Within PBE+D3(BJ), BAlN2 in P-4m2, No. 115 ((001)-plane biaxial strain: -1%) is found to have an energy relative to the unstrained cell of 2.647 meV/atom and a mean in-plane stress, positive in tension of -5.136 GPa.
MgO in F-43m was studied in PET-OMat-S (machine-learned potential), where its volume equals 12.3 Å³/atom. In the lab, MgO (Fm-3m) shows a volume of 9.35 Å³/atom (300 K, diffraction).
HfSiO4 in Ima2 (+0.5% uniaxial strain along [100]) was studied in SevenNet-0 (machine-learned potential), where its volume equals 25.5 Å³/atom. Experimentally, unstrained HfSiO4 (I41/amd) has a volume of 10.73 Å³/atom (diffraction).
GaAuAsCl in I212121, No. 24 was studied in rSCAN, where its hole mass (harmonic mean over directions) equals 0.349 m_e.
Ta2Y2O9 in C2/m, No. 12 was studied in GGA-PBEsol, where its formation energy equals -2.90 eV/atom.
Within HSE06@PBE, ordered Mg0.5Zn0.5O in Cm, No. 8 is found to have a calculated smallest direct gap of 3.875 eV. In the lab, Mg0.5Zn0.5O (alloy, P63mc) shows a band gap of 4.5 eV (film).
Within GGA-PBE, ordered Sc0.25In0.5Al0.25N in P-42m, No. 111 is found to have an electron effective mass of 0.22 m_e.
Within TPSS, ordered Ca0.5Sr0.5SnO3 in P4/mmm, No. 123 (3 GPa) is found to have an electron effective mass of 0.23 m_e.
ZnSiO3 in Imm2 (-2.4% biaxial strain in the (100) plane) was studied in GGA-PBEsol, where its hole mass (harmonic mean over directions) equals 1.010 m_e, its energy relative to the unstrained cell equals 16.58 meV/atom and its mean in-plane stress, positive in tension equals -12.75 GPa.
PbHfSr2O6 in P4/m, No. 83 was studied in GGA-PBE, where its volume equals 14.6 Å³/atom.
Within r²SCAN, Cd2SrGe2 in I4/mmm, No. 139 (in the SrZn2Ge2 lattice) is found to have a density of states within about 0.2 eV of the Fermi level of 0.241 states/eV per atom.
MgAg2GeTe4 in I-4 (-1.6% biaxial strain in the (001) plane) was studied in GGA-PBEsol, where its volume equals 30.6 Å³/atom.
Within GGA-PBEsol, hexagonal GaInO3 is found to have an electron effective mass of 0.19 m_e.
Nb3NiZn in I4mm (+1.6% uniaxial strain along [100]) was studied in DFT-LDA, where its density of states within about 0.2 eV of the Fermi level equals 0.707 states/eV per atom.
Within GGA-PBEsol, WTiO5 in I4mm, No. 107 is found to have a density of 4.268 g/cm³, a mean distance to the nearest neighbour of 1.843 Å, a lattice constant a of 5.127 Å, a lattice constant c of 9.227 Å and a mean distance from the Ti site to its 5 nearest neighbours of 1.885 Å.
Within HSE03, ordered CdS0.4Se0.4Te0.2 in I-4m2, No. 119 is found to have a calculated band gap of 1.17 eV.